YB$_2$C (space group Pbam), (100)-oriented surface, 13.4 Å thick film by r2SCAN+D3(BJ) → computed bandgap 0.00 eV
Ba$_2$AuZn$_3$ (space group Fmmm), Cd at the Au position (Cd$_{\mathrm{Au}}$), substitution level 1/4 by vdW-DF-cx → DOS within ~0.4 eV of E$_F$ 0.648 states/eV per atom
SiS2, (010) film, about 12 Å thick by LDA → IP 6.45 eV
Tl$_2$CdGeSe$_4$ (space group I$\bar{4}$2m) by PBEsol → computed bandgap 0.42 eV [measured: band gap 1.52 eV (polycrystal, 300 K, optical absorption)]
IrIn$_3$ (space group Pnma) by r2SCAN (remark: doubtful: it includes the strain energy of another functional's geometry) → E$_{form}$ -0.27 eV/atom
LiSrP (space group P$\bar{6}$m2), (11$\bar{2}$0)-oriented surface, 6.4 Å thick film by HISS → electron affinity (EA) 2.71 eV
Co$_2$AlSi$_2$ (space group P$\bar{3}$m1), Mo at the Co position (Mo$_{\mathrm{Co}}$), substitution level 1/12 by LDA → DOS within ~0.4 eV of E$_F$ 0.414 states/eV per atom
AgSn$_4$Sb$_5$ (space group I4/mmm), Ge at the Sn position (Ge$_{\mathrm{Sn}}$) (site 2 of 2), substitution level 1/20 by HSE06 (remark: doubtful: the cells may differ in a second way, such as a distortion that only some of them made, so their differences needn't come from the stated change) → DOS within ~0.4 eV of E$_F$ 0.410 states/eV per atom
Ba$_2$Al$_7$Ge (space group P$\bar{4}$m2), neutral C interstitial (C$_{\mathrm{i}}$), 40-atom cell, chemical potentials of the pure elements by r2SCAN+SOC → E$_f$ 0.92 eV
Sr$_3$YPd$_8$ (space group Cm), neutral missing Pd atom (V$_{\mathrm{Pd}}$) (site 1 of 4), 36 atoms per supercell by PBEsol → DOS within ~0.4 eV of E$_F$ 0.502 states/eV per atom
6R-TaS2 (space group R3m), Al substituting for Ta (site 2 of 2), 1 in 8 by r2SCAN+D3(BJ) → unit-cell edge length a 3.349 Å, unit-cell parameter c 35.85 Å, mean distance between the dopant and its 6 nearest neighbours 2.458 Å, atomic volume change ΔΩ/Ω$_0$ 0.693 %
TaPd$_{11}$Sn$_4$ (space group Amm2), close dopant pair by r2SCAN → minimum distance between the two tantalum atoms 2.831 Å
Hf$_2$GaC (space group R$\bar{3}$m), (11$\bar{2}$0)-oriented surface, 6.5 Å thick film by rev-vdW-DF2 → computed bandgap 0.00 eV
Zr$_4$NiGa (space group I422), (100)-oriented surface, 6.7 Å thick film by LDA → workfunction 3.46 eV
TiAu4 (space group I4/m), (100) surface, 6.5 Å film by MS-B86bl → workfunction 4.91 eV
SrZnBiH (space group P3m1), (11$\bar{2}$0)-oriented surface, 11.2 Å thick film by PBEsol → electron affinity (EA) 3.19 eV
ordered CaSnSe$_{1.5}$S$_{0.5}$ (space group I4/mmm) by HSE06 → computed bandgap 0.00 eV
La$_2$Y$_2$Ge$_2$O (space group I4/mmm), N at the O position (N$_{\mathrm{O}}$), substitution level 1/5 by MACE-MPA-0 (machine-learned potential) → substitution energy E$_{sub}$ 2.67 eV
Y$_2$CF$_2$, (11$\bar{2}$0)-cut slab, ~7 Å thick, indexed on the ordered crystal's axes, outermost Y replaced by Bi by HSEsol → computed bandgap 1.43 eV
Na$_2$LiAu$_3$C$_6$ (space group R32) by PET-OMAD-S (machine-learned potential) → Voigt–Reuss–Hill shear modulus 18.83 GPa, VRH Young's modulus 48.36 GPa, highest Gamma-point phonon wavenumber of the calculated cell 1975 cm^-1, mixing enthalpy with respect to P$\bar{6}$m2 LiAuC$_2$ and P$\bar{6}$m2 NaAuC$_2$ 3.936 meV/atom, Voigt-Reuss-Hill Poisson ratio ν$_{VRH}$ 0.284
RbFeMo$_2$O$_8$ (space group P$\bar{3}$) by HSE06 (remark: not the ground state) → computed bandgap 3.63 eV
GdTe$_3$ (space group Cmcm), two-dimensional (2D) nanosheet, 1L nanosheet by rVV10 → workfunction 5.08 eV
Ca$_2$Co$_2$SiN (space group Immm) by r2SCAN → DOS within ~0.4 eV of E$_F$ 0.486 states/eV per atom
ordered Sn$_{0.4}$Ge$_{0.3}$Si$_{0.3}$ (space group Cm), Pb at the Ge position (Pb$_{\mathrm{Ge}}$) (site 1 of 3), substitution level 1/9 by PBEsol → DOS within ~0.4 eV of E$_F$ 0.159 states/eV per atom
CaLaTi2O6 (space group R32), neutral Ca-on-La antisite, 40-atom cell by PBEsol+DMFT → long-time d-shell moment in the paramagnet (maximum over sites) 0.197 Bohr magnetons, highest instantaneous on-site magnetic moment of the d electrons 1.248 Bohr magnetons
ScTiIrNi (space group F-43m), (110) surface, 6.6 Å film by rev-vdW-DF2 → workfunction 4.14 eV
BiSb$_3$Se$_4$Te$_2$ (space group Cm) by r2SCANh → computed max. energy gap near E$_F$ 0.789 eV, computed highest occupied to lowest unoccupied eigenvalue gap 0.789 eV
KScRu$_2$O$_6$ (space group Imm2), (100)-oriented surface, 8.4 Å thick film by PBEsol → computed bandgap 0.00 eV
ordered TiMnCoSn$_{0.25}$Ge$_{0.75}$ (space group P$\bar{4}$3m) by HSEsol → computed bandgap 1.10 eV
CuInBrI$_3$ (space group P1) by r2SCAN → unit-cell edge length a 6.200 Å, b lattice parameter 6.340 Å, unit-cell parameter c 7.289 Å
MnPd14Au (space group P4/mmm), Cd substituting for Pd (site 3 of 5), 1 in 28 by PBEsol → DOS within ~0.4 eV of E$_F$ 1.340 states/eV per atom, spin polarization around the Fermi energy 5.49 %, maximum atom-resolved spin moment 3.982 Bohr magnetons
Al$_2$Te$_3$ (space group Cc), (010)-oriented surface, 12.7 Å thick film by LDA → computed bandgap 1.05 eV [measured: bulk Al2Te3 (phase not stated): band gap 2.4 eV]